DFT-PBEsol run on cubic Ni7Pd (Fm-3m, #225) finished: magnetic moment = 0.61 μ_B/atom
DFT (LDA) run on vanadium ditelluride, free-standing 2D crystal finished: magnetic moment = 0.00 μ_B/atom
DFT-PBE run on Rb4Ni7In2 (R-3m) finished: magnetic moment = 0.00 μ_B/atom
DFT (LDA) run on rock-salt CrN (Fm-3m) (remark: not the ground state) finished: magnetic moment = 0.65 μ_B/atom
DFT (LDA) run on CrGeTe3 (R-3) finished: magnetic moment = 0.60 μ_B/atom [experiment: saturation moment per atom = 0.6 μB (layered van der Waals honeycomb, single crystal, 2 K, isothermal magnetization)]
DFT (LDA) run on monoclinic InVS2Se2 (Cm, #8), +1.5% uniaxial strain along [001] finished: magnetic moment = 0.32 μ_B/atom
hybrid DFT (HSE06) run on DyRh3C (Pm-3m) finished: magnetic moment = 1.03 μ_B/atom
DFT-PBEsol run on tetragonal Ni3Cu (I4/mmm, #139), +3% uniaxial strain along [110] finished: magnetic moment = 0.42 μ_B/atom
WC run on rhombohedral PdNi (R-3m, #166), +2% biaxial strain in the (0001) plane, other dimensions held finished: magnetic moment = 0.53 μ_B/atom
AM05 run on L10 NiPt (remark: doubtful) finished: magnetic moment = 0.42 μ_B/atom [experiment: NiPt (disordered, Fm-3m): saturation moment per atom = 0.25 μB (disordered, vibrating sample magnetometer)]
DFT (LDA) run on monoclinic Fe3Co2Pd5 (C2/m, #12) finished: magnetic moment = 1.44 μ_B/atom
DFT-PBE run on orthorhombic Nb2WVO8 (Cmm2, #35) (remark: not the ground state) finished: magnetic moment = 0.20 μ_B/atom